Measurements on O2Sn (P42/mnm) find a band gap of 3.6 eV (n-type). HSE06 gives cassiterite (O2Sn) (-4.5% uniaxial strain along [110]) a theoretical E_gap of 3.1 eV. HSE06 predicts that Al2C (P63/mmc) has a theoretical E_gap of 0.4 eV. GW (G₀W₀@r2SCAN) predicts that Ge2SSe2Sn2Te (Pm) has a theoretical E_gap of 1.1 eV. TM gives Sn2TiZr5 (I4/mmm) (+3% shear strain between [001] and [110]) a theoretical E_gap of 0.0 eV. HSEsol+SOC predicts that AgAlY (P63/mmc) has a theoretical E_gap of 0.0 eV. DD-RSH-CAM predicts that AsF4O4P3 (P1) has a theoretical E_gap of 7.4 eV. TPSSh gives O2S (P212121) (+1.5% shear strain between [001] and [010]) a theoretical E_gap of 4.0 eV. HSE06 gives As2GeS4 (R-3m) a theoretical E_gap of 1.1 eV. Experimentally, unstrained BN (3-layer polytype, R3m) has an optical gap of 5.95 eV (8 K, micro-photoluminescence). TPSSh gives r-BN (-3% uniaxial strain along [11-20]) a theoretical E_gap of 4.9 eV. r²SCAN predicts that TiTaNbC3 (P4mm) (on the lattice of VTaNbC3) has a theoretical E_gap of 0.0 eV. PBEsol+DMFT predicts that Ni2S (Cmcm) has a theoretical E_gap of 0.0 eV. In the lab, BCo (Pnma) shows a band gap of 0 eV (a metal, no gap). TPSS gives BCo (Cmcm) a theoretical E_gap of 0.0 eV. DSH gives ScZn3InO6 (R3m) (on the lattice of ScZn3GaO6) a theoretical E_gap of 3.3 eV. HSE06 gives Ga6PSb5 (P3m1) a theoretical E_gap of 0.0 eV. BEEF-vdW gives L12 Cu3Al (Pm-3m) a theoretical E_gap of 0.0 eV. HSE06 gives InAlSb2 (P-4m2) (-0.8% biaxial strain in the (001) plane) a theoretical E_gap of 1.2 eV. evGW@r2SCAN predicts that Al3As3InP (Pmm2) has a theoretical E_gap of 2.1 eV. r²SCAN gives AuCr2Ni3Pd2 (Fmmm) a theoretical E_gap of 0.0 eV. r²SCAN predicts that CoNi3 (R-3m) (+0.8% biaxial strain in the (0001) plane) has a theoretical E_gap of 0.0 eV. HSE12s+SOC gives Hf2NSi (P63/mmc) a theoretical E_gap of 0.0 eV. HSE06 predicts that CuGaHg2S3Te (Cm) has a theoretical E_gap of 0.9 eV. HSE06 predicts that CuMoRu2 (P4/mmm) has a theoretical E_gap of 0.0 eV. HSE06 gives Cs3Li2Cl5 (Imm2) a theoretical E_gap of 6.4 eV. r2SCAN-L gives TaS2 (P-3m1) (on the lattice of TaSe2) a theoretical E_gap of 0.0 eV.